According to PBEsol0, neutral Si on the Ge site (Si_Ge) (next to 4 Ge) in ordered Ge0.75Si0.25 (C2/m) (under +1% of biaxial strain in the (11-20) plane, 32-atom cell) has a theoretical largest eigenvalue gap in the neighborhood of the Fermi level of 1.338 eV and a theoretical HOMO-LUMO gap of 1.338 eV.
At the r2SCAN level, a (11-20)-oriented surface of L11 PtCu (9.6 Å film) shows a workfunction of 4.9 eV.
At the HSE06@PBE level, a sheet of 2H-WSSe (P63mc) (1 layer) (remark: doubtful) shows an E_vac − E_VBM of 5.2 eV.
According to PW91, a (11-20)-oriented surface of CdInAlO4 (R3m) (8.4 Å film) has an E_vac − E_CBM of 4.7 eV.
According to SevenNet-l3i5 (machine-learned potential), a (110)-oriented surface of PtGe2 (Pnnm) (12.7 Å film) has a surface energy γ of 0.7 J m⁻².
At the revTPSS level, IrPd (P4/mmm) shows a density of states within about 0.4 eV of the Fermi energy of 1.354 states/eV per atom, a Drude plasma energy ħω_p averaged over directions of 7.463 eV, a free-carrier plasma energy in the ab plane of 7.528 eV, a c-axis unscreened plasma energy of 7.331 eV, a mean ρ0 × λ over crystal directions of 5.004 10⁻¹⁶ Ω m² and a resistivity–mean free path product in the basal plane of 5.080 10⁻¹⁶ Ω m².
At the HSE06@PBE level, Na2MgSe2 (Ibam) shows a theoretical largest eigenvalue gap in the neighborhood of the Fermi level of 3.047 eV and a theoretical HOMO-LUMO gap of 3.047 eV.
According to HSE06, In5NP3As (Imm2) has a theoretical smallest direct gap of 0.524 eV.
According to PBEsol, the (11-20) surface of LiNiOS (R3m) (4.6 Å film) has a density of states within about 0.2 eV of the Fermi energy of 0.662 states/eV per atom.
According to HSE06, a (100) thin film of ordered Hf0.5Ti0.5O2 (about 8 Å thick, with Se for the outermost O) has an E_vac − E_VBM of 7.8 eV.
According to PET-MAD-S 1.6+D3(BJ) (machine-learned potential), the (110) surface of InAlN2 (I-42d) (8.3 Å film) has a surface energy γ of 2.2 J m⁻².
At the PBE level, GaAlNP (P3m1) (remark: doubtful) shows an elastic stiffness constant C44 of 50.36 GPa, a Voigt-Reuss-Hill Poisson ratio ν_VRH of 0.278, a calculated Vickers hardness (empirical relation) of 7.950 GPa, a longitudinal wave speed cL in a polycrystal of 6.812 km/s, a transverse sound velocity vt of the polycrystalline aggregate of 3.776 km/s and a Debye temperature derived from elastic moduli of 497.7 K.
According to RPBE, a (11-20)-oriented surface of wurtzite BP (P6_3mc) (6.3 Å film) has a theoretical smallest direct gap of 1.553 eV. In experiments on BP (F-43m), the smallest direct gap is 4.25 eV (film, photo- and electroreflectance).
According to PBEsol, Ta at the Nb position (Ta_Nb) in sulvanite Cu3NbS4 (P-43m) (1 in 4) has a ΔE_sub of 0.0 eV.
According to PBE+D3(BJ), a 2D form of Sb2S3 (R-3m) (1 layer) has a mean NN distance of 2.707 Å, a thickness t measured between outermost atomic centres of 6.517 Å and an a-axis length of 3.873 Å.
At the PBEsol level, Hf2ZrCN2 (I4mm) shows a bulk modulus of 272 GPa.
At the PBEsol level, a (11-20)-oriented surface of SrSnMoO6 (P312) (8.0 Å film) shows a mean NN distance of 1.933 Å, a separation of the film's two opposite outermost atomic planes of 7.494 Å and a minimum interatomic distance of 1.710 Å.
According to PBE, Ir substituting for Ru in LiCrRu2 (Fm-3m) (1 in 16) has a density of states within about 0.4 eV of the Fermi energy of 0.771 states/eV per atom.
At the PBEsol level, a (001) thin film of TaSi2 (about 8 Å thick) shows a workfunction of 4.2 eV.
At the LDA level, GaB3Sb2P2 (Cmm2) shows a volume of 16 Å3/atom.
According to HSE06@PBE, a 2D form of WSeTe (P6_3mc) (3 layers) (remark: doubtful: the step to a band edge, which was taken from another method's bands, may not hold here) has a theoretical bandgap of 0.7 eV.
According to r2SCAN, a neutral H interstitial (H_i) in rutile (TiO2) (24-atom cell, Ti-rich) has a ΔEf of 0.5 eV.
At the PBEsol level, the (100) surface of Pd2GeSi (Pmn21) (3.5 Å film) shows a surface energy γ of 1.3 J m⁻².
At the PBEsol level, AlIn2GaP4 (P-42m) shows a volume of 23 Å3/atom.